La<sub>4</sub>Pd<sub>4</sub>ZnSn<sub>3</sub> [Pm] by SOGGA (remark: doubtful: it includes the strain energy of another functional's geometry) => formation energy -0.85 eV/atom
Hg<sub>2</sub>SiTe<sub>4</sub> [I-42m] by DFT (PBEsol) => hole mass (harmonic mean over directions) 0.155 m_e, shear modulus (Hill average) 12.69 GPa, Young's modulus (Hill average) 32.72 GPa, elastic constant C11 41.05 GPa, elastic constant C12 14.13 GPa
(100)-oriented Tl<sub>3</sub>In<sub>2</sub>I<sub>5</sub> surface [C2/m], 14.0 Å thick film by DFT (PBEsol) (remark: doubtful: the cells may differ in a second way, such as a distortion that only some of them made, so their differences needn't come from the stated change) => computed smallest direct gap 1.988 eV
Ba<sub>2</sub>AlTaO<sub>6</sub> [R-3m], Zn substitutional on Al (Zn<sub>Al</sub>) (site 1 of 2), on 1 of 4 sublattice sites by PET-OMat-S (machine-learned potential) => substitution energy 4.76 eV
(110)-oriented TiNiZnIn surface [F-43m], 8.7 Å thick film by WC (remark: doubtful: this method may have relaxed the cell to another structure than the given one) => density of states within about 0.2 eV of the Fermi level 0.529 states/eV per atom
Li2WF6 [P-31m], neutral O interstitial, 27-atom cell by DFT (PBEsol) => density of states within about 0.4 eV of the Fermi level 0.589 states/eV per atom
(101)-oriented Ru<sub>2</sub>CoAl<sub>3</sub> surface [P4/mmm], 8.4 Å thick film by DFT (PBEsol) => computed band gap 0.00 eV
Ni5CuGe2 [Pbam], Al substituting for Ge, 1 in 8 by r2SCAN+SOC (remark: doubtful: it includes the strain energy of another functional's geometry) => substitution energy -0.96 eV
InGa<sub>6</sub>AlN<sub>8</sub> [F-43m], neutral Ga self-interstitial (Ga<sub>i</sub>), 32-atom supercell, referenced to the pure elements by DFT (PBEsol) => formation energy 7.84 eV
WSe<sub>3</sub>O<sub>12</sub> [C2] by DFT (r2SCAN) => volume 9.7 Å³/atom
(11-20)-oriented AcGaF<sub>6</sub> surface [R-3m], 3.6 Å thick film by PET-MAD-S 1.6 (machine-learned potential) => surface energy 0.55 J/m2
Rh<sub>2</sub>O<sub>3</sub>(II) by r2SCAN+SOC => computed band gap 1.05 eV [experiment: Rh2O3 (I, R-3c): band gap = 1.4 eV]
MgCd<sub>4</sub>SeTe<sub>4</sub> [Cm] by hybrid DFT (HSE06) => computed widest gap near the Fermi level 1.363 eV, computed gap between filled and empty levels 1.363 eV
MgCo<sub>6</sub>Zn<sub>6</sub> [Immm], neutral antisite Co on the Zn sublattice (Co<sub>Zn</sub>) (site 2 of 3), 26-atom supercell, referenced to the pure elements by hybrid DFT (HSE06) (remark: doubtful: it includes the strain energy of another functional's geometry) => formation energy 0.45 eV
AgAlTe<sub>2</sub> [I-42d], As substitutional on Te (As<sub>Te</sub>), on 1 of 16 sublattice sites by DFT (r2SCAN) => net spin moment of the cell 0.966 μB, largest spin moment on one atom 0.221 μB
Rh<sub>7</sub>Pt [Immm] by PBEsol+DMFT => largest lasting moment of a d shell in the paramagnet 0.141 μB, largest instantaneous moment of a d shell 1.346 μB, mass enhancement of the quasiparticles 1.216
(100)-oriented Cs<sub>2</sub>MgSnTe<sub>4</sub> surface [I-42m], 4.5 Å thick film by DFT (r2SCAN) => surface energy 0.19 J/m2
CaPb<sub>2</sub>O<sub>2</sub>Cl<sub>2</sub> [C2/m], 2D sheet, 2 layers thick by optB86b-vdW => ionization potential 6.15 eV
perovskite CaHfS<sub>3</sub> by PET-MAD-S 1.6+D3(BJ) (machine-learned potential) => volume 21.5 Å³/atom
LaFe2PN [Cmcm] by N12-SX => computed band gap 0.00 eV
Co4LiZnGe2 [P4/mmm] by PBEsol+DMFT => largest lasting moment of a d shell in the paramagnet 0.146 μB, largest instantaneous moment of a d shell 1.355 μB, mass enhancement of the quasiparticles 1.466
MgAl2O4 [I41/amd], As substituting for Mg, 1 in 4 by HLE17 => net spin moment of the cell 1.002 μB, largest spin moment on one atom 0.470 μB
Cu<sub>2</sub>AlGaO<sub>4</sub> [P2/m] by r2SCANh => computed band gap 2.65 eV [experiment: CuAl0.5Ga0.5O2 (alloy, R-3m): band gap = 2.84 eV (optical absorption)]
Ag3SeF2 [Immm], (010) surface, 5.2 Å film by SevenNet-0 (machine-learned potential) => surface energy 0.29 J/m2